C10H7N3 (P-1): calculated and measured properties

### Volume
| source | value | notes |
|---|---|---|
| HSE06+D3 | 10.3 Å³/atom | calculated |
| rVV10 | 10.05 Å³/atom | calculated |
| r²SCAN+rVV10 | 9.73 Å³/atom | calculated |
| PET-MAD-S 1.6+D3(BJ) (machine-learned potential) | 10.3 Å³/atom | calculated |
| r²SCAN+D3(BJ) | 10.05 Å³/atom | calculated |
| expt. | 10.56 Å³/atom | 293 K, diffraction |